Computed values

According to PET-OMAD-S (machine-learned potential), Li4AgCl5 (R-3m) (-1% uniaxial strain along [11-20]) has a V/N of 17 Å3/atom. In the lab, Fe1 S4 Sb2 (Pnma) at ambient pressure shows a volume of 21.65 Å³/atom (diffraction). According to PET-MAD-S 1.6 (machine-learned potential), Fe1 S4 Sb2 (Pnma) (P = 9 GPa) has a V/N of 18 Å3/atom. According to rVV10, In4S3Te3 (C2/m) (-1% biaxial strain in the (100) plane) has a DOS within ~0.2 eV of EF of 0.178 states/eV per atom, an elastic strain energy of 1.230 meV/atom and an average of the two in-plane principal stresses (tension taken as positive) of -0.750 GPa. At the MS2 level, Al3 Ga5 N8 (Cm) (Cm site ordering, fraction of unlike pairs = 50%) (remark: doubtful: it includes the strain energy of another functional's geometry) shows a relative energy E_rel (reference: P3m1 ordering) of -2.241 meV/atom. According to PBE, FePd2Pt (Fmmm) (spins alternating (010) planes) has a net magnetization of 0.0 μ_B/atom. At the PBEsol level, β-NaFeO2-type MgSiN2 ((010) biaxial strain, ε = +1%) shows a lowest zone-centre optic mode frequency (negative when imaginary) of 208.1 cm⁻¹ and a mean electronic dielectric constant ε∞ of 4.437. At the PBE+D3(BJ) level, Se4 Sn1 Ta1 (P-3m1) shows a V/N of 23 Å3/atom. According to GFN1-xTB (tight binding), α-Ga4GeO8 (C2/m) (+1% biaxial strain in the (010) plane) has an elastic strain energy of 1.213 meV/atom and an average of the two in-plane principal stresses (tension taken as positive) of 1.709 GPa. At the PBEsol level, kalsilite (KAlSiO4) (P6_3) shows a hole effective mass (harmonic mean over directions) of 1.959 mₑ. At the PBEsol level, Mg3Pb (P63/mmc) shows a calculated E_gap of 0.0 eV. When As1 Zr1 (P63/mmc) is measured, the band gap is 0 eV (metallic, no gap). According to r2SCAN+rVV10, As1 Zr1 (Fm-3m) has a calculated E_gap of 0.0 eV. At the MS2 level, La1 Na1 O6 Ti2 (I-42m) ((001) biaxial strain, ε = -2.4%) shows a V/N of 11 Å3/atom. According to B3LYP, H4 K4 Ni1 Pt1 (P4/mmm) has a calculated lowest direct band-gap energy E_dir of 1.467 eV. At the SevenNet-l3i5+D3(BJ) (machine-learned potential) level, Bi1 O6 Sc1 Sr2 (P4/mmm) (remark: without LO-TO splitting) shows a highest phonon wavenumber at q = 0 (without LO–TO splitting) of 658 cm⁻¹. In experiments on AlN (P63mc), the density is 3.3 g/cm³ (ceramic, 99% purity) and a = 3.11, c = 4.98 Å (wurtzite, 298 K, ultrafine powder, X-ray diffraction). According to r²SCAN, wurtzite AlN (P63mc) has a density ρ of 3.271 g cm⁻³, an average nearest-neighbor distance ⟨dNN⟩ of 1.888 Å, a lattice parameter a of 3.107 Å, a c lattice constant of 4.978 Å and a ⟨d⟩ from the Al site to its 4 NNs of 1.891 Å. According to PBEsol, Ge1 Si1 (P3m1) (uniaxial [0001] strain of -0.75%) has a V/N of 21 Å3/atom.